First-principles data

Formula, Symmetry, System, Method, Remark, Result, lab value
In2Ga6Se7S, "P3m1, no. 156", "biaxially strained by +1% in the (0001) plane, cell otherwise fixed", CAM-B3LYP, -, computed band gap 3.75 eV, -
Sr2Ca4TeS5, "C2, no. 5", -, PET-MAD-S 1.6 (machine-learned potential), -, shear modulus (Hill average) 34.85 GPa; Young's modulus (Hill average) 85.62 GPa; highest zone-centre vibration of the computed cell 256.2 cm⁻¹; Poisson's ratio (Hill average) 0.228; longitudinal speed of sound in a polycrystal 5.475 km/s; transverse speed of sound in a polycrystal 3.249 km/s, -
V2PdSi2, "Immm, no. 71", -, r2SCAN, -, density of states within about 0.2 eV of the Fermi level 0.585 states/eV per atom, -
In2Ga2Se3Te, "R3m, no. 160", -, HSE06+D3(BJ), -, mean electron effective mass 0.12 m_e, -
SrGa2Se2Te2, "Cccm, no. 66", -, PBE0, -, computed smallest direct gap 2.638 eV, -
α-lithium oxide, -, -, optB88-vdW, without LO-TO splitting, highest zone-center phonon frequency 524 cm-1, "highest zone-centre phonon 520 cm⁻¹ (antifluorite, powder, Raman spectroscopy)"
NiPbF6, "R-3, no. 148", -, r2SCAN, -, net magnetic moment 0.25 μB/atom, -
HgCd3SSe3, "Cm, no. 8", -, PBEsol, -, elastic Debye temperature 177.8 K, -
chromium(III) chloride, "R-3c, no. 167", cell parameters taken from MoCl3, rSCAN, -, largest spin moment on one atom 2.839 μB, unstrained CrCl3 (vacancy-ordered CdCl2 type): ordered moment 3 μB (for Cr)
Ti2Ge, "I4/mcm, no. 140", cell parameters taken from Hf2Ge, PBEsol, without LO-TO splitting, highest zone-center phonon frequency 256 cm-1, -
CdHgSe2, "I-42d, no. 122", -, PBEsol, doubtful: two programs disagree under PBEsol, mean lattice thermal conductivity at 300 K 1.422 W/(m K); lattice thermal conductivity across the c axis at 300 K 1.452 W/(m K); lattice thermal conductivity along the c axis at 300 K 1.361 W/(m K); mean lattice thermal conductivity at 300 K with a single isotope of each element 1.428 W/(m K), -
Tl2ZrF6, P-3m1, at 2.5 GPa, PBEsol, -, computed band gap 4.70 eV, -
L12 TaRh3, Pm-3m, +2.25% shear strain between [110] and [001], rSCAN, -, density of states within about 0.2 eV of the Fermi level 0.511 states/eV per atom; mean Fermi velocity 5.464 10⁵ m/s; energy relative to the unstrained cell 4.666 meV/atom; shear stress 4.473 GPa, -
Y2TaVO8, I-4m2, -, PBEsol, -, longitudinal speed of sound in a polycrystal 6.096 km/s; transverse speed of sound in a polycrystal 2.930 km/s; elastic Debye temperature 408.9 K, -
NaBa2TlI6, "R3, no. 146", -, PBEsol, -, volume 46.7 Å³/atom, -
rock-salt tantalum monoxide, -, -, HSE06, -, formation energy -0.81 eV/atom, -